Calculated properties

crystal & space group & system & theory & remark & result & experiment \\
\hline
rhombohedral NaN3 & No. 166 & +1.6% biaxial strain in the (0001) plane & r²SCAN & - & E_strain 0.440 meV/atom; average in-plane normal stress (+ tensile, − compressive) 0.629 GPa & - \\
hexagonal Li2CuAs & No. 194 & - & PBEsol & - & bulk modulus K 58 GPa & - \\
hexagonal BN & No. 187 & - & LDA & doubtful: the k-points may have missed a band edge, or a crossing of bands & effective mass of electrons 0.81 mₑ & - \\
ZnO & - & at 2.5 GPa & HSE06@PBE & - & calculated band gap 2.62 eV & ZnO (hexagonal, P63mc) at ambient pressure: band gap 3.3 eV \\
MgHg2S3 & I-4m2 & - & r²SCAN & - & effective mass of electrons 0.12 mₑ & - \\
gamma-TiCu & No. 129 & at 3 GPa & PBE & - & D(E) averaged from about 0.2 eV below to about 0.2 eV above EF 0.586 states/eV per atom; average Fermi velocity 3.882 10⁵ m/s & - \\
hexagonal RuMo3N4 & No. 187 & - & RPBE & - & D(E) averaged from about 0.2 eV below to about 0.2 eV above EF 0.530 states/eV per atom & - \\
half-Heusler TiNiSi & - & - & PBEsol & - & hole eff. mass (directional harmonic avg.) 1.143 mₑ; arithmetic mean of the Voigt and Reuss shear moduli 100.1 GPa; Young's modulus (Voigt–Reuss–Hill average) 251.1 GPa; stiffness matrix element C11 288.3 GPa; stiffness matrix element C12 111.5 GPa & - \\
wurtzite BP & - & at 8 GPa & PBE & - & calculated lowest direct bandgap 2.761 eV & BP (F-43m): smallest direct gap 4.25 eV (film, photo- and electroreflectance) \\
cubic BeTe & No. 216 & - & PBEsol & - & length of lattice vector a 5.612 Å; calculated density 5.134 g/cc; average nearest-neighbor distance 2.430 Å; mean Te–neighbor distance (4 nearest neighbors) 2.430 Å & a = 5.626 Å (sphalerite, 298 K), density 5.09 g/cm³ \\
tetragonal Ga2BAs2Sb & No. 119 & - & MACE-MPA-0 (machine-learned potential) & - & formation enthalpy 0.02 eV per atom & - \\
trigonal AgCuAl3 & No. 156 & - & r²SCAN & - & bulk modulus K 104 GPa & - \\
tetragonal NaInSe2 & No. 140 & - & PBEsol & - & calculated lowest direct bandgap 1.381 eV & - \\
cubic KLi3I4 & No. 221 & - & PBEsol & - & calculated density 3.763 g/cc; average nearest-neighbor distance 3.152 Å; length of lattice vector a 6.303 Å; mean K–neighbor distance (6 nearest neighbors) 3.152 Å; mean Li–neighbor distance (6 nearest neighbors) 3.152 Å & - \\
tetragonal Y2BiAs & No. 123 & - & PBEsol & - & calculated density 7.064 g/cc; average nearest-neighbor distance 3.004 Å; mean As–neighbor distance (6 nearest neighbors) 3.005 Å; mean Bi–neighbor distance (6 nearest neighbors) 3.005 Å & - \\
trigonal InGaAlP3 & No. 156 & +2.4% uniaxial strain along [0001] & GFN1-xTB (tight binding) & - & E_strain 4.706 meV/atom; axial stress under uniaxial loading (tensile positive) 2.707 GPa & - \\
NaIn & Fd-3m & - & optB88-vdW & - & V/N 25.9 Å3/atom & volume 24.63 Å³/atom (diffraction) \\
KLiSe & P4/nmm & -0.75% biaxial strain in the (110) plane & PET-MAD-S 1.6 (machine-learned potential) & - & E_strain 0.510 meV/atom; average in-plane normal stress (+ tensile, − compressive) -0.439 GPa & - \\
trigonal InAlNSb & No. 156 & - & PET-OMAD-S (machine-learned potential) & - & V/N 21.4 Å3/atom & - \\
cubic Li4Mg3ZnAs4 & No. 215 & - & PBEsol & - & calculated density 3.425 g/cc; average nearest-neighbor distance 2.619 Å; length of lattice vector a 6.090 Å; mean Zn–neighbor distance (4 nearest neighbors) 2.581 Å; mean Mg–neighbor distance (4 nearest neighbors) 2.656 Å & - \\
trigonal ScYGaN3 & No. 156 & - & PET-OMat-S+D3(BJ) (machine-learned potential) & - & bulk modulus K 183 GPa & - \\
trigonal SiGe & No. 164 & +3.6% uniaxial strain along [0001] & rSCAN & - & calculated lowest direct bandgap 0.363 eV & - \\
tetragonal LaC2 & No. 139 & - & WC & - & D(E) averaged from about 0.2 eV below to about 0.2 eV above EF 0.331 states/eV per atom; average Fermi velocity 7.516 10⁵ m/s & - \\
cubic perovskite CsHgF3 & - & - & PBEsol & - & lowest optical-branch frequency at the BZ center (negative for an imaginary mode) 56.06 cm-1 & - \\